DFT results

| Formula | Space group | Case | Functional | Remark | Result | experiment |
|---|---|---|---|---|---|---|
| ScAl3N4 | C2/m, #12 | using the GaAl3N4 cell parameters | PBEsol | - | average distance from each atom to its closest neighbor 1.874 angstrom; Sc-site bond length averaged over the 3 nearest neighbours 2.006 angstrom | - |
| Ga4P3As | Pm | - | r2SCAN | - | Ga-site bond length averaged over the 4 nearest neighbours 2.383 angstrom | - |
| Zr6Ni16Ga6Ge | Fm-3m | - | PBE | - | magnetic moment 0.0 μ_B/atom | - |
| alpha-gallium(III) nitride | - | ε_biax = +2.4% in the (11-20) plane | PBE0@PBE | - | calculated direct gap E_g,dir 3.101 eV | unstrained GaN (wurtzite, P63mc): band gap = 3.4 eV (at Γ) |
| SnSTe | P-3m1 | - | PBE | - | density of states within about 0.2 eV of the Fermi energy 0.408 states/eV per atom | - |
| L10 NiFe | - | ε_biax = -0.5% in the (001) plane | CHGNet 0.3.0 (machine-learned potential) | without LO-TO splitting | highest-frequency Γ mode without LO–TO splitting 161 cm-1 | - |
| zirconium titanate | I-4m2, #119 | uniaxial ε_[110] = +1%, ε_⊥ = 0 | PBEsol | - | minimum optical phonon frequency ω_min at the Γ point (imaginary modes negative) -161.1 cm-1 | - |
| ferrous fluoride | P4_2/mnm, #136 | uniaxial ε_[110] = +2%, ε_⊥ = 0 | LDA | not the ground state | density of states within about 0.2 eV of the Fermi energy 0.589 states/eV per atom; spin polarization near E_F -100 %; highest spin magnetic moment among all atomic sites 3.796 μ_B | unstrained FeF2 (P42/mnm): ordered moment = 4 μB (for Fe, 23 K) |
| MgCd3Zn2S6 | P3m1, #156 | uniaxially strained by -1.5% along [1-100] | PBE | - | lattice parameter a 3.999 angstrom; length of lattice vector c 20.00 angstrom; ρ 4.061 g/cm^3; average distance from each atom to its closest neighbor 2.447 angstrom; shortest Mg–neighbor distance in the first coordination shell 2.455 angstrom; longest center-to-vertex distance in the Mg coordination polyhedron 2.460 angstrom | - |
| tetragonal chromium monoboride | I4_1/amd, #141 | - | r2SCAN | - | lattice parameter a 2.903 angstrom; length of lattice vector c 15.60 angstrom; ρ 6.346 g/cm^3; average distance from each atom to its closest neighbor 1.959 angstrom; shortest B–neighbor distance in the first coordination shell 1.772 angstrom; longest center-to-vertex distance in the B coordination polyhedron 1.772 angstrom | a = 2.94, c = 15.72 Å (MoB type (low-temperature modification)), density = 6200 kg/m³ (tetragonal) |
| WMoS3Te | P3m1, #156 | [1-100]–[0001] shear strain: +1.5% | LDA | doubtful | electron band mass 0.55 mₑ | - |
| MgZnTe2 | R3m | - | BLYP | without LO-TO splitting | highest-frequency Γ mode without LO–TO splitting 248 cm-1 | - |
| InGaS2 | R3m, #160 | - | r2SCAN+D3(BJ)-ATM | - | formation energy from the elements -0.8 eV/atom | - |
| ZrSeTe | R3m, #160 | using the MoSeTe cell parameters | optB88-vdW | - | density of states within about 0.2 eV of the Fermi energy 0.944 states/eV per atom; average band velocity magnitude at E_F 2.868 10⁵ m/s | - |
| Cu2InGaSe4 | I-4, #82 | - | PET-OMAD-S+D3(BJ) (machine-learned potential) | - | atomic volume 22 Å3/atom | - |
| Sb3AsSe3 | R3m, #160 | uniaxially strained by -1.2% along [1-100] | r2SCAN+rVV10 | doubtful | directionally averaged hole effective mass (harmonic mean) 0.871 mₑ | - |
| BaSrZr2O6 | Cmmm | - | MACE-MPA-0 (machine-learned potential) | - | ΔE (vs. Amm2 phase) -3.23 meV per atom | - |
| gamma-C2S | - | ε_biax = -1.5% in the (001) plane | rigid-ion Morse (force field) | - | atomic volume 14 Å3/atom | unstrained Ca2SiO4 (Pnma): volume = 13.72 Å³/atom (diffraction) |
| HgZnS2 | R-3m | - | LDA | - | minimum optical phonon frequency ω_min at the Γ point (imaginary modes negative) -105.3 cm-1 | - |
| In8P3As2Sb3 | Pm, #6 | ε_biax = -1.5% in the (100) plane | PBEsol | - | atomic volume 29 Å3/atom | - |
| MnZnCr3O8 | P6_3mc, #186 | - | PBE+U | - | formation energy from the elements -2.0 eV/atom | - |
| AlGaN2 | P4/mmm, #123 | - | HSE03+SOC | - | calculated direct gap E_g,dir 3.398 eV | - |
| Hf2Mo2S3Te5 | Pm, #6 | - | r2SCAN | - | density of states within about 0.4 eV of the Fermi energy 0.337 states/eV per atom | - |
| HfSnO4 | P-4m2, #115 | at 3 gigapascals | revTPSS | - | electron band mass 0.28 mₑ | - |
| Cd2SeTe | F-43m, #216 | - | bond-order (force field) | - | energy relative to the R3m ordering -0.889 meV per atom | - |
| CdMnTe2 | Cm, #8 | - | PBE+U | - | highest spin magnetic moment among all atomic sites 4.516 μ_B | - |
| RbGdSiSe4 | P2_12_12_1, #19 | - | PBE+U | - | highest spin magnetic moment among all atomic sites 6.880 μ_B | - |
| Mn2FePt3 | Pmmm, #47 | using the Mn2FeNi3 cell parameters | LAK | - | density of states within about 0.2 eV of the Fermi energy 1.071 states/eV per atom | - |
| SrCaO2 | R-3m, #166 | uniaxial ε_[0001] = +2.4%, ε_⊥ = 0 | PBEsol | - | directionally averaged hole effective mass (harmonic mean) 0.817 mₑ | - |
| TaWSe2Te2 | P-6m2, #187 | ε_biax = -0.75% in the (0001) plane | PBE+D3(BJ) | - | atomic volume 22 Å3/atom | - |
| FePd | R-3m | spins ferromagnetic | PBEsol | - | magnetic moment 1.6 μ_B/atom | Fe0.5Pd0.5 (alloy, Fm-3m): saturation moment per atom = 1.604 μB |
| paraelectric LN | R-3c, #167 | - | PBEsol | - | formation energy from the elements -2.6 eV/atom | LiNbO3 (R3c): formation enthalpy = -1338 kJ/mol |